{"compound": "trigonal SrSn2Sb2As4", "space_group": "P-3m1", "method": "PBEsol", "modulus of rigidity [GPa]": 35, "Young's modulus (Y) [GPa]": 86}
{"compound": "trigonal LiBa4MnW2O12", "space_group": "P3m1", "method": "r²SCAN+U", "modulus of rigidity [GPa]": 50, "Young's modulus (Y) [GPa]": 127}
{"compound": "cubic CuFe5O8", "space_group": "F-43m", "method": "r²SCAN+U", "modulus of rigidity [GPa]": 67, "Young's modulus (Y) [GPa]": 180}
{"compound": "Lu4TiN5", "space_group": "I4/m", "method": "r2SCAN", "modulus of rigidity [GPa]": 161, "Young's modulus (Y) [GPa]": 382}
{"compound": "BaBe5P4", "space_group": "I-4", "method": "r2SCAN", "modulus of rigidity [GPa]": 56, "Young's modulus (Y) [GPa]": 138}
{"compound": "tetragonal MgNbFe2P2", "space_group": "P4/nmm", "method": "r2SCAN", "modulus of rigidity [GPa]": 63, "Young's modulus (Y) [GPa]": 163}
{"compound": "tetragonal Mn4Zn4Ga", "space_group": "I4/mmm", "method": "r2SCAN", "modulus of rigidity [GPa]": 53, "Young's modulus (Y) [GPa]": 133}
{"compound": "trigonal Ti13Ga3B20", "space_group": "P-3m1", "method": "r2SCAN", "modulus of rigidity [GPa]": 161, "Young's modulus (Y) [GPa]": 384}
{"compound": "CuNi2S4", "space_group": "Fd-3m", "method": "r2SCAN", "modulus of rigidity [GPa]": 42, "Young's modulus (Y) [GPa]": 111}
{"compound": "tetragonal ScTi4Co3Pd12", "space_group": "P4mm", "method": "r2SCAN", "modulus of rigidity [GPa]": 86, "Young's modulus (Y) [GPa]": 222}
{"compound": "epsilon-iron(III) oxide", "method": "r²SCAN+U", "modulus of rigidity [GPa]": 65.6, "Young's modulus (Y) [GPa]": 176, "lab value": "Fe2O3 (R-3c): Young's modulus 228 GPa (298 K); Fe2O3 (trigonal, R-3c): shear modulus 93 GPa (polycrystal, 293 K)"}
{"compound": "cubic V3Mn3C", "space_group": "Fd-3m", "method": "r2SCAN", "modulus of rigidity [GPa]": 114, "Young's modulus (Y) [GPa]": 270}
{"compound": "In2VTe4", "space_group": "P-3m1", "method": "r²SCAN+rVV10", "modulus of rigidity [GPa]": 15, "Young's modulus (Y) [GPa]": 39}
{"compound": "orthorhombic MgSiO3 (magnesium metasilicate)", "space_group": "Pnma", "method": "r2SCAN", "modulus of rigidity [GPa]": 77, "Young's modulus (Y) [GPa]": 201, "lab value": "shear modulus 184.2 GPa (perovskite (GdFeO3 type), Hill average); MgSiO3 (phase not stated): Young's modulus 90 GPa (ceramic)"}
{"compound": "orthorhombic LaFe2CAs", "space_group": "Cmcm", "method": "r2SCAN", "modulus of rigidity [GPa]": 65, "Young's modulus (Y) [GPa]": 159}
{"compound": "LiCaCuGeSe4", "space_group": "I-4", "method": "r2SCAN", "modulus of rigidity [GPa]": 10, "Young's modulus (Y) [GPa]": 26}